Calculated properties

V2Cr2C3 [C2/m, No. 12] by r²SCAN => energy of formation -0.31 eV per atom
Ag2AuIn [I4/mmm, No. 139] by r²SCAN => energy of formation -0.12 eV per atom
Sc3SeS2 [P63/mmc, No. 194] by r²SCAN => energy of formation -2.02 eV per atom
potassium arsenide (K3As) [P63/mmc, No. 194] by HSE06+D3 => energy of formation -0.44 eV per atom [measured: formation enthalpy -190 kJ/mol, or -0.48 eV/atom (298 K, thermochemical tables)]
Sr2Al2SiO7 [P21, No. 4] by r²SCAN => energy of formation -3.33 eV per atom [measured: Sr2Al2SiO7 (P-421m): formation enthalpy -941.83 kcal/mol (298 K)]
Li2SrZn2Si2 [R-3m, No. 166] by r²SCAN => energy of formation -0.29 eV per atom
Cr3S4-type FeTi2S4 [C2/m, No. 12] by r²SCAN => energy of formation -1.33 eV per atom
lithium aluminum selenide (LiAlSe2) [I-42d, No. 122] by r²SCAN => energy of formation -1.27 eV per atom
Y4Zr3O12 [P-1, No. 2] by r2SCAN0 => energy of formation -3.92 eV per atom
Mn3PdS6 [R-3, No. 148] by r²SCAN => energy of formation -0.73 eV per atom
silver(III) oxide (Ag2O3) [Fdd2, No. 43] by r2SCANh => energy of formation 0.07 eV per atom [measured: formation enthalpy 33.9 kJ/mol, or 0.0703 eV/atom (298 K)]
In4Se [I4/m, No. 87] by HSE06+D3 => energy of formation -0.14 eV per atom
Sn2Te5 [C2/m, No. 12] by HSEsol => energy of formation -0.10 eV per atom
Ti3IrO [Cmcm, No. 63] by r²SCAN => energy of formation -1.61 eV per atom
Zr3Sn4Sb2 [C2, No. 5] by r²SCAN => energy of formation -0.49 eV per atom
Dy2Fe14Al3 [R-3m, No. 166] by r²SCAN => energy of formation -0.06 eV per atom
SrCaSi [P-62m, No. 189] by r²SCAN => energy of formation -0.51 eV per atom
Ti5Zn2Al [I4/mmm] by r²SCAN => energy of formation -0.27 eV per atom
cubic zinc sulfide by r²SCAN => energy of formation -0.98 eV per atom [measured: formation enthalpy -206.1 kJ/mol]
LiGdCu6O8 [P2/m, No. 10] by r2SCAN+U => energy of formation -1.35 eV per atom
Nb3SbTe3 [P63/m, No. 176] by r²SCAN => energy of formation -0.50 eV per atom
GdMoO5 [P21/c, No. 14] by r²SCAN => energy of formation -2.60 eV per atom
CuFeIrS4 [Imma, No. 74] by r²SCAN => energy of formation -0.47 eV per atom
V2MoRu [Fm-3m] by r²SCAN => energy of formation -0.31 eV per atom
Zn2MoO4(SO3) [P21, No. 4] by HSE06 => energy of formation -1.61 eV per atom
SrTi(AsO4)2 [C2/m] by r²SCAN => energy of formation -2.27 eV per atom
Hg2SeS [I-42d] by r2SCAN+rVV10 => energy of formation -0.21 eV per atom
TaI2Br2 [Immm, No. 71] by HSE06+D3 => energy of formation -0.76 eV per atom
melilite-type Ba2MgGe2O7 by HSE06 => energy of formation -2.47 eV per atom
BaBeSiO4 [Cm, No. 8] by r²SCAN => energy of formation -3.18 eV per atom
Ti3B3N [Cmcm] by r²SCAN => energy of formation -1.30 eV per atom
Fe2O(BO3) [P21/c] by r2SCAN+U => energy of formation -1.99 eV per atom